Compound, Space group, Case, Method, Remark, Result, experiment
Zn8Se3Te5, "P3m1, #156", -, N12, -, theoretical largest E_g near the Fermi energy 0.678 eV; theoretical ε(lowest unoccupied) − ε(highest occupied) 0.678 eV, -
PdBi2MnO6, "R3, #146", "Fe(Mn) defect, 1 in 4", LC-ωPBE, "not the ground state; doubtful: the moment doesn't fit the electron count, so bands are partly filled on this k-mesh", theoretical largest E_g near the Fermi energy 0.938 eV; theoretical ε(lowest unoccupied) − ε(highest occupied) 0.000 eV; total magnetization of the cell 8 Bohr magnetons; largest single-site spin moment (m_max) 4.154 Bohr magnetons, -
8H-SiC, -, "Fe(Si) defect (site 1 of 4), 3.12% Fe", DD-PBE0, -, theoretical largest E_g near the Fermi energy 2.025 eV; theoretical ε(lowest unoccupied) − ε(highest occupied) 2.025 eV, "undoped SiC (8H, P63mc): band gap = 2.86 eV (indirect, exciton gap)"
M-YTaO4, -, -, DFT-r2SCAN, -, theoretical largest E_g near the Fermi energy 4.657 eV; theoretical ε(lowest unoccupied) − ε(highest occupied) 4.657 eV, band gap = 5.0 eV (transmittance)
K2TlInO4, P2/m, "Sn substituting for In, 1 in 4", DFT-HSE06, -, theoretical largest E_g near the Fermi energy 2.277 eV; theoretical ε(lowest unoccupied) − ε(highest occupied) 0.000 eV, -
In3GaS4, "Pm, #6", -, AM05, -, theoretical largest E_g near the Fermi energy 1.111 eV; theoretical ε(lowest unoccupied) − ε(highest occupied) 1.111 eV, -
Sc4CdZnO8, "F-43m, #216", "Cd(Sc)^{0} defect, 28-atom cell", N12-SX, -, theoretical largest E_g near the Fermi energy 3.525 eV; theoretical ε(lowest unoccupied) − ε(highest occupied) 0.092 eV; total magnetization of the cell 1 Bohr magnetons; largest single-site spin moment (m_max) 0.149 Bohr magnetons, -
CaAl2O4, "P21/m, #11", "H(O) defect (site 3 of 4), 1 in 16", RS-DDH, -, theoretical largest E_g near the Fermi energy 5.584 eV; theoretical ε(lowest unoccupied) − ε(highest occupied) 2.406 eV; total magnetization of the cell 1 Bohr magnetons; largest single-site spin moment (m_max) 0.080 Bohr magnetons, -
AgInP2Se6, P-31c, "Mg substituting for Ag, 1 in 4", optB88-vdW, doubtful, theoretical largest E_g near the Fermi energy 0.209 eV, -
LiNb3O8, "P1, #1", "V(O)^{0} defect (site 4 of 8), 36-atom cell", r²SCAN+D3(BJ), -, theoretical largest E_g near the Fermi energy 2.884 eV; theoretical ε(lowest unoccupied) − ε(highest occupied) 0.096 eV, "undoped LiNb3O8 (P21/c): band gap = 3.71 eV (powder, diffuse reflectance)"
zincblende AlN, -, -, DFT-HSE06, -, theoretical largest E_g near the Fermi energy 4.576 eV; theoretical ε(lowest unoccupied) − ε(highest occupied) 4.576 eV, band gap = 5.34 eV (zincblende)
CaTiO3, "R-3, #148", "Ca(Ti)^{0} defect, 40-atom cell", DFT-HSE06, -, theoretical largest E_g near the Fermi energy 2.815 eV; theoretical ε(lowest unoccupied) − ε(highest occupied) 2.353 eV; total magnetization of the cell 2 Bohr magnetons; largest single-site spin moment (m_max) 0.536 Bohr magnetons, undoped CaTiO3 (Pnma): band gap = 3.62 eV
LiH2AsOF6, "Imma, #74", "V(Li)^{0} defect, 44-atom cell", DFT-PBEsol, -, theoretical largest E_g near the Fermi energy 4.758 eV; theoretical ε(lowest unoccupied) − ε(highest occupied) 0.000 eV, -
ZnSnGe2O7, "C2, #5", -, DFT (LDA), -, theoretical largest E_g near the Fermi energy 2.166 eV; theoretical ε(lowest unoccupied) − ε(highest occupied) 2.166 eV, -
SiO2, "P1, #1", "Au(Si) defect (site 2 of 4), 1 in 8", DD-RSH-CAM, doubtful, theoretical largest E_g near the Fermi energy 7.021 eV, "undoped SiO2 (α-quartz, P3121): band gap = 8.9 eV"
Ta2Mo3S10, -, "S(Mo)^{0} defect (site 3 of 3) in a sheet, 30-atom cell", HISS+SOC, -, theoretical largest E_g near the Fermi energy 0.839 eV; theoretical ε(lowest unoccupied) − ε(highest occupied) 0.000 eV, -
Cu2CoCrO4, C2/m, "Ga substituting for Cr, 1 in 4", DFT-HSE06, -, theoretical largest E_g near the Fermi energy 2.575 eV; theoretical ε(lowest unoccupied) − ε(highest occupied) 2.575 eV; total magnetization of the cell 3 Bohr magnetons; largest single-site spin moment (m_max) 2.589 Bohr magnetons, -
scheelite-type BaMoO4, -, "Mn(Mo) defect, 1 in 4", r²SCAN+rVV10, -, theoretical largest E_g near the Fermi energy 1.582 eV; theoretical ε(lowest unoccupied) − ε(highest occupied) 0.300 eV, undoped BaMoO4 (I41/a): band gap = 4.43 eV (Urbach fit of absorption edge)
Cs2RbK2CuSb2, "R-3m, #166", -, DD-RSH-CAM, -, theoretical largest E_g near the Fermi energy 1.837 eV; theoretical ε(lowest unoccupied) − ε(highest occupied) 1.837 eV, -
KCdCl3, "Imma, #74", -, DFT-PBEsol, -, theoretical largest E_g near the Fermi energy 2.325 eV; theoretical ε(lowest unoccupied) − ε(highest occupied) 2.325 eV, -
CsPH, P1, "Ba substituting for Cs (10-fold site), 1 in 12", DFT-HSE06, -, theoretical largest E_g near the Fermi energy 2.447 eV; theoretical ε(lowest unoccupied) − ε(highest occupied) 0.000 eV, -
Zn2Mo3O8, "P63mc, #186", "zinc-site vanadium (4-fold site), 1 in 4", HSEsol, doubtful: a label or description may not fit the structure that was computed, theoretical largest E_g near the Fermi energy 0.561 eV; theoretical ε(lowest unoccupied) − ε(highest occupied) 0.000 eV; total magnetization of the cell 1 Bohr magnetons; largest single-site spin moment (m_max) 1.775 Bohr magnetons, "undoped Zn2Mo3O8 (polar hexagonal A2Mo3O8 (kamiokite type), P63mc): band gap = 1.75 eV (single crystal, optical transmittance)"
GdTaO4, P2/c, "Si substituting for O (4-fold site), 1 in 16", DFT-HSE06, doubtful, theoretical largest E_g near the Fermi energy 1.696 eV, -
NaNpCO5, "Pmn21, #31", "V(O)^{0} defect (site 4 of 4), 32-atom cell", DFT-HSE06, doubtful, theoretical largest E_g near the Fermi energy 3.680 eV, -